Simulation summary

We ran GGA-PBEsol on K2TeI6 (space group I4/m) and found that its hole mass (harmonic mean over directions) is 0.611 m_e.
When Be3 Pb3 S2 Se4 (space group Cm) (+1.5% uniaxial strain along [010], other dimensions held) is calculated with PBEsol+D3(BJ), the mean electron mass is 0.61 electron masses.
When NbV5 intermetallic (space group P-3m1) (+1% uniaxial strain along [0001]) is calculated with r2SCAN meta-GGA, the density of states within about 0.2 eV of the Fermi level is 1.574 states/eV per atom, the energy relative to the unstrained cell is 0.626 meV/atom and the uniaxial stress, positive in tension is 0.858 GPa.
When CaBr2 (space group Pnma) is calculated with HSEsol+SOC, the volume is 33.2 Å³ per atom. Experiment gives CaBr2 (Pnnm) a volume of 32.74 Å³/atom (diffraction).
We ran r2SCAN meta-GGA on NaLaTi2O6 (sodium lanthanum titanate) (space group P4/mmm) (+1.6% uniaxial strain along [110], other dimensions held) and found that its mean distance to the nearest neighbour is 2.092 Å, its shortest distance from La to its first shell of neighbours is 2.671 Å and its longest distance from La to its first shell of neighbours is 2.778 Å.
We ran r²SCAN+D4+SOC on Cs2 F6 N1 Na1 (space group Fm-3m) (at 3 GPa) and found that its volume is 14.7 Å³ per atom.
When orthorhombic MnCoSi is calculated with optB88-vdW, the net moment is 1.07 μB per atom.
When PbC2O4 (lead oxalate) (space group C2/c) (+1.6% biaxial strain in the (010) plane) is calculated with r²SCAN+rVV10 (remark: doubtful), the mean electron mass is 3.23 electron masses.
We ran PET-OMat-S (machine-learned potential) on ordered In0.2Ga0.8Sb (space group Imm2) and found that its lowest optical phonon at the zone centre (negative if imaginary) is 37.51 cm⁻¹.
We ran PBEsol+DMFT on CoNi4 intermetallic (space group R-3m) and found that its calculated band gap is 0.00 eV.
When Ba2Au3 intermetallic (space group R-3m) is calculated with GGA-PBEsol, the energy of formation is -0.66 eV per atom.
When Ni2In intermetallic (space group Pnma) (+1.5% uniaxial strain along [001], other dimensions held) is calculated with r2SCAN meta-GGA, the mean distance to the nearest neighbour is 2.569 Å, the shortest distance from In to its first shell of neighbours is 2.551 Å and the longest distance from In to its first shell of neighbours is 3.029 Å.
We ran r²SCAN-L on Ca1 Cd1 H1 P1 (space group P63mc) and found that its volume is 19.0 Å³ per atom.
When HfNi2Zn intermetallic (space group P4/mmm) is calculated with GGA-PBEsol, the bulk modulus is 161 GPa.
We ran r2SCAN meta-GGA on ordered FeCoSi0.25Ge0.75 (space group P-1) (remark: doubtful: this method may have relaxed the cell to another structure than the given one) and found that its volume is 11.8 Å³ per atom.
When W3Sn (space group Pm-3n) is calculated with PET-OMat-S (machine-learned potential), the volume is 17.1 Å³ per atom.